Simulation summary

PbSiO3 in Pm-3m by r2SCANh → mean atomic volume 10.1 Å^3/atom [experimental value: PbSiO3 (P2/c): volume 14.79 Å³/atom (diffraction)]
Mg14CdZnO16 in P4/mmm by DFT-r2SCAN → mean atomic volume 9.6 Å^3/atom
Li2ZnSnTe4 in I-4 by r2SCAN+rVV10 → mean atomic volume 30.9 Å^3/atom
ZnAlAsSe in P3m1 by r2SCAN+rVV10 → mean atomic volume 22.6 Å^3/atom
MgGe2O5 in Pmma by DFT-HSE06 → mean atomic volume 12.7 Å^3/atom
Cs2Ir2AlAs2Se2 in P-4m2 by DFT-r2SCAN → mean atomic volume 26.7 Å^3/atom
LiAlP2S6 in P-31c by HSE06+D3 → mean atomic volume 18.5 Å^3/atom
Sr3Ni2(CN2)N2 in P-4m2 by DFT-r2SCAN → mean atomic volume 16.0 Å^3/atom
La2W3O12 in C2/c by DFT-r2SCAN → mean atomic volume 15.2 Å^3/atom
CdZnSb4 in P41 by r2SCAN+rVV10 → mean atomic volume 32.9 Å^3/atom
BPON2 in Cc by DFT-r2SCAN → mean atomic volume 9.1 Å^3/atom
Lu2Sc2Ag3Al in P-4m2 by DFT-PBEsol → mean atomic volume 20.5 Å^3/atom
Ti2NbC3 in P63/mmc by DFT-r2SCAN → mean atomic volume 10.5 Å^3/atom
Sc6SiN4 in I4/mmm by DFT-PBEsol → mean atomic volume 13.2 Å^3/atom
NiSi in Pmmn by DFT-r2SCAN → mean atomic volume 11.3 Å^3/atom [experimental value: NiSi (Pnma): volume 12.09 Å³/atom (diffraction)]
Hg2S2O7 in C2 by r2SCAN+D4 → mean atomic volume 14.5 Å^3/atom